First-principles data

Compound, Space group, System, Functional, Remark, Result, measured
Co3Cu3Ni4, No. 156, (0001)-plane biaxial strain: -3%, DFT (PBEsol), -, density of electronic states g(E) within roughly 0.2 eV on either side of the Fermi level 0.896 states/eV per atom; spin polarisation in the vicinity of the Fermi level -54.87 %; maximum site-projected spin moment 1.666 Bohr magnetons; strain energy per atom 28.99 meV/atom; ⟨σ∥⟩ (tension positive) -15.57 GPa, -
GdSmCo17, R3m, -, PBE+U, -, lattice constant a 8.331 Å; length of lattice vector c 12.12 Å, -
NiCu3Al8, C2, -, DFT (PBE), -, mass density 4.386 g/cc; average nearest-neighbor distance 2.497 Å; lattice constant a 7.691 Å; lattice parameter b 6.012 Å; length of lattice vector c 7.797 Å; cell angle beta (conventional cell) 102.3 degrees, -
ordered NiGe0.25Si0.75, No. 146, (0001)-plane biaxial strain: -0.5%, DFT (PBE), -, V/N 11.9 Å^3/atom, -
Cd2HgS2Se, Imm2, -, DFT (PBEsol), -, polycrystalline shear modulus in the Voigt-Reuss-Hill approximation 16.27 GPa; VRH-averaged elastic modulus E 44.64 GPa, -
MoNbSSe3, No. 156, -, GFN1-xTB (tight binding), -, V/N 18.2 Å^3/atom, -
ordered GeS0.5Se0.5, No. 31, (010)-plane biaxial strain: -0.5%, rev-vdW-DF2, -, first-shell S bond distance (max.) 2.488 Å, -
BiO3Sc, No. 156, -, SevenNet-l3i5+D3(BJ) (machine-learned potential), -, V/N 13.3 Å^3/atom, BiO3Sc (C2): volume = 13.73 Å³/atom (diffraction)
As2O3, P-3m1, -, r2SCAN meta-GGA, -, mass density 5.677 g/cc; average nearest-neighbor distance 2.089 Å; lattice constant a 3.557 Å; length of lattice vector c 5.282 Å; average nearest-neighbor distance at the 4-coordinate As site 2.117 Å, "As2O3 (arsenolite (cubic), Fd-3m): density = 3.865 g/cm³ (298 K)"
ordered Hf0.5Ti0.5O2, No. 113, -, B3LYP, -, theoretical lowest direct band-gap energy E_dir 4.198 eV, -
ordered WS0.75Se1.25, No. 156, (0001)-plane biaxial strain: -1%, r2SCAN+D3(BJ), -, V/N 19.2 Å^3/atom, -
Cd2S4SeZn3, No. 160, (0001)-plane biaxial strain: -3.6%, DFT (PBEsol), -, theoretical bandgap 0.46 eV, -
AgAlTe2, No. 6, -, DFT-LDA, "doubtful: the average over energy may be far from the value at the Fermi level itself, and can even change the other way", density of electronic states g(E) within roughly 0.4 eV on either side of the Fermi level 0.466 states/eV per atom, -
CoFe9Pt2, No. 123, -, PET-OMat-S (machine-learned potential), -, elastic constant C44 108.2 GPa; Poisson's ratio (Voigt–Reuss–Hill average) 0.336; polycrystalline longitudinal elastic wave velocity vl 4.863 km/s; transverse acoustic velocity vT in polycrystalline form 2.417 km/s; elastic-constant Debye temperature TD 347.1 K, -
SiGeO4, P-4m2, on the lattice of TiGeO4, DFT (PBE), -, theoretical bandgap 1.42 eV, -
O6Si2Ti, No. 21, (001)-plane biaxial strain: -2%, rigid-ion Morse (force field), -, V/N 15.3 Å^3/atom, -
thortveitite (O7Sc2Si2), -, (001)-plane biaxial strain: -1%, DFT (PBEsol), -, strain energy per atom 1.879 meV/atom; ⟨σ∥⟩ (tension positive) -2.394 GPa, -
CaF2, Fm-3m, +1% biaxial strain in the (001) plane, PW91, -, theoretical bandgap 7.03 eV, unstrained CaF2 (Fm-3m): band gap = 12.5 eV
HfSiTi, No. 194, -, PET-OMAD-S (machine-learned potential), without LO-TO splitting, top zone-centre optical mode 348 cm^-1, -
I2MoP2W, No. 187, -, PBE+D3(BJ), -, lattice constant a 3.327 Å; length of lattice vector c 12.17 Å; mass density 8.475 g/cc; average nearest-neighbor distance 2.611 Å; shortest Mo nearest-neighbour distance 2.426 Å; first-shell Mo bond distance (max.) 2.426 Å, -
Ge2SbScTe5, No. 156, -, HSEsol, -, theoretical bandgap 0.65 eV, -
AgMg, No. 221, -, vdW-DF-cx, -, theoretical bandgap 0.00 eV, "band gap = 0 eV (metallic, no gap)"
AsCNbW, No. 51, -, DFT (PBEsol), -, V/N 14.0 Å^3/atom, -
C3NbTa2, No. 187, -, PET-OMAD-S (machine-learned potential), without LO-TO splitting, top zone-centre optical mode 602 cm^-1, -
AlCu2InSe4, No. 164, -, PBEsol+D3, -, electron effective mass m* 0.30 m_e, -
NRe3, No. 187, -, DFT (PBE), -, density of electronic states g(E) within roughly 0.2 eV on either side of the Fermi level 0.441 states/eV per atom; Fermi velocity averaged over the Fermi surface 6.033 10⁵ m/s, -
Ga6In2S3Se5, No. 156, uniaxially strained by -1.6% along [11-20], PBE+D3(BJ), -, electron effective mass m* 0.14 m_e, -
1T-TiS2, P-3m1, -1% biaxial strain in the (0001) plane, r2SCAN+rVV10, -, V/N 18.9 Å^3/atom, unstrained TiS2 (P-3m1): volume = 19.14 Å³/atom (diffraction)
stishovite (O2Si), -, -, BLYP+D4, -, V/N 7.9 Å^3/atom, volume = 7.75 Å³/atom (diffraction)
CdSe2Sn, No. 187, 6 GPa, r2SCAN+rVV10, -, V/N 27.1 Å^3/atom, -
natisite-type Li2O5SiV, -, -, r2SCAN meta-GGA, -, magnetic moment 0.11 μ_B/atom, -
zinc-blende HfN, -, 5 GPa, DFT (PBEsol), -, density of electronic states g(E) within roughly 0.2 eV on either side of the Fermi level 0.309 states/eV per atom; H − H(P63/mmc) 426.6 meV/atom, -